Calculated properties

According to r2SCAN meta-GGA, Mg₂BaS₃ [Immm, orthorhombic] has an atomic volume of 23.3 Å3/atom. At the r2SCAN meta-GGA level, ThBN [Cmcm, orthorhombic] shows an atomic volume of 13.5 Å3/atom. According to r2SCAN+U, V₃SrO₉ [C222₁, orthorhombic] has an atomic volume of 17.0 Å3/atom. According to r2SCAN meta-GGA, Ga₄V₂Sc [I4/mmm, tetragonal] has an atomic volume of 15.7 Å3/atom. At the r2SCAN meta-GGA level, K2HgSnTe4 [I-42m] shows an atomic volume of 35.2 Å3/atom. According to r2SCAN meta-GGA, Ta₂NdO₆F [Imma, orthorhombic] has an atomic volume of 14.3 Å3/atom. At the r2SCAN+U level, V₃CrO₆ [P1, triclinic] shows an atomic volume of 10.0 Å3/atom. According to r2SCAN meta-GGA, SnNi₂Lu₆ [Immm, orthorhombic] has an atomic volume of 23.5 Å3/atom. Experimentally, it has a volume of 22.88 Å³/atom (diffraction). According to r2SCAN meta-GGA, Rh₃NiHo₄ [Pmmm, orthorhombic] has an atomic volume of 19.1 Å3/atom. At the r2SCAN meta-GGA level, Mn₄Sm₃SrO₁₂ [Pm, monoclinic] shows an atomic volume of 11.4 Å3/atom. According to r2SCAN meta-GGA, Cu₂ScSi₂ [I4/mmm, tetragonal] has an atomic volume of 14.5 Å3/atom. At the r2SCAN meta-GGA level, V₃KSe₃ [P2₁/m, monoclinic] shows an atomic volume of 22.8 Å3/atom. At the r2SCAN meta-GGA level, Sc₄SiS₂ [Pnma, orthorhombic] (no spin) shows an atomic volume of 19.4 Å3/atom. According to r2SCAN+U, Mn₃Co₂O₈ [Pmn2₁, orthorhombic] has an atomic volume of 10.1 Å3/atom. In the lab, it shows a volume of 10.16 Å³/atom (diffraction). At the r2SCAN meta-GGA level, ThHo₂ [R3̄m, rhombohedral] shows an atomic volume of 31.2 Å3/atom. At the r2SCAN meta-GGA level, Ca3GaN [Pm-3m] shows an atomic volume of 22.9 Å3/atom.